double perovskite Ba2ScSbO6: calculated and measured properties

Band gap
- calculated, GW (G0W0 from r2SCAN): 5.89 eV
- calculated, r2SCAN+D3(BJ): 4.28 eV
- calculated, mBJ: 4.35 eV
- calculated, LDA: 3.56 eV
- calculated, r²SCAN: 4.19 eV
- calculated, HSE: 5.35 eV
- calculated, r2SCAN+U: 4.19 eV
- calculated, GGA-PBE: 3.25 eV
- calculated, r2SCANh+SOC: 5.12 eV
- calculated, GGA-PBEsol: 3.54 eV
- calculated, AK13: 3.86 eV
- calculated, AM05: 3.14 eV
- calculated, TPSS: 3.59 eV
- calculated, r2SCAN+rVV10: 4.28 eV
- experiment: 4.2 eV (powder, diffuse reflectance)

Lattice constant a
- calculated, r²SCAN: 8.221 Å
- calculated, GGA-PBE: 8.29 Å
- calculated, HSE: 8.2 Å
- experiment: 8.2 Å (powder X-ray diffraction)